With r2SCAN+U, we obtain for LiFeWO4Cl (P21/m) a maximum integrated spin magnetization within an atomic sphere of 3.40 Bohr magnetons. With r2SCAN+U, we obtain for tetragonal MnSnF$_4$ (I4$_1$md, #109) a maximum integrated spin magnetization within an atomic sphere of 4.26 Bohr magnetons, an average spin splitting in the highest 1 eV of occupied states of 0.095 eV, a mean spin-splitting energy over the first 1 eV of the unoccupied bands of 0.025 eV and an energy of the lowest competing magnetic order relative to the lowest altermagnetic order of 2.8 meV per magnetic atom. Calculations on Ca2FeAsO6 (P4mm) with r2SCAN+U yield a maximum integrated spin magnetization within an atomic sphere of 3.77 Bohr magnetons. Calculations on KFe2(PO4)2 (P21/c) with r2SCAN+U yield a maximum integrated spin magnetization within an atomic sphere of 4.05 Bohr magnetons, an average spin splitting in the highest 1 eV of occupied states of 0.002 eV, a mean spin-splitting energy over the first 1 eV of the unoccupied bands of 0.002 eV and an energy of the lowest competing magnetic order relative to the lowest altermagnetic order of 3.0 meV per magnetic atom. With r²SCAN, we obtain for monoclinic Sr$_2$AgMoO$_6$ (P2$_1$/c, #14) a maximum integrated spin magnetization within an atomic sphere of 0.36 Bohr magnetons and an energy of the lowest competing magnetic order relative to the lowest altermagnetic order of -22 meV per magnetic atom. With r²SCAN, we obtain for Zr6Fe5Co (Immm) a maximum integrated spin magnetization within an atomic sphere of 1.46 Bohr magnetons. Calculations on orthorhombic K$_2$AgCl$_2$F$_2$ (Cmce, #64) with r²SCAN yield a maximum integrated spin magnetization within an atomic sphere of 0.49 Bohr magnetons and an energy of the lowest competing magnetic order relative to the lowest altermagnetic order of -29 meV per magnetic atom. Calculations on orthorhombic Mn$_6$FeRu$_5$ (Immm, #71) with r²SCAN yield a maximum integrated spin magnetization within an atomic sphere of 3.46 Bohr magnetons. With r2SCAN+rVV10, we obtain for monoclinic MnPtS$_4$ (C2/m, #12) a maximum integrated spin magnetization within an atomic sphere of 3.03 Bohr magnetons. Calculations on cubic cobalt aluminate (Fd-3m, #227) with r2SCAN+U yield a maximum integrated spin magnetization within an atomic sphere of 2.50 Bohr magnetons. Experiment gives CoAl2O4 (Fd-3m) an ordered moment of 1.9 μB (spinel, for Co, 3 K, neutron powder diffraction). Calculations on tetragonal ZrCo$_3$Al$_2$ (P4/mmm, #123) with r²SCAN yield a maximum integrated spin magnetization within an atomic sphere of 1.14 Bohr magnetons. Calculations on cubic Tl$_4$PaU$_3$O$_{12}$ (Im-3m, #229) with r2SCAN+U yield a maximum integrated spin magnetization within an atomic sphere of 0.93 Bohr magnetons.